Calculated properties

PBEsol predicts that a freestanding sheet of Hf2ZrTaSe8 (uniaxially strained in-plane by +0.5%, normal to a shortest lattice vector) has a lattice constant a of 3.632 Å, a lattice constant b of 12.68 Å, a mean distance to the nearest neighbour of 2.623 Å, a height between the outermost atoms of 3.229 Å, a shortest distance from Ta to its first shell of neighbours of 2.591 Å and a longest distance from Ta to its first shell of neighbours of 2.601 Å.
rSCAN predicts that ScRh6C2Te2 (Pm, No. 6) has a density of states within about 0.4 eV of the Fermi level of 0.548 states/eV per atom.
PBEsol gives ThCr2Si2-type BaNi2As2 (biaxially strained by +2.25% in the (001) plane, cell otherwise fixed) a mean distance to the nearest neighbour of 2.578 Å, a shortest distance from Ba to its first shell of neighbours of 3.473 Å and a longest distance from Ba to its first shell of neighbours of 3.583 Å.
PBEsol predicts that cubic Ag2O has a volume of 17.4 Å³/atom. Experiment gives it a volume of 17.50 Å³/atom (diffraction).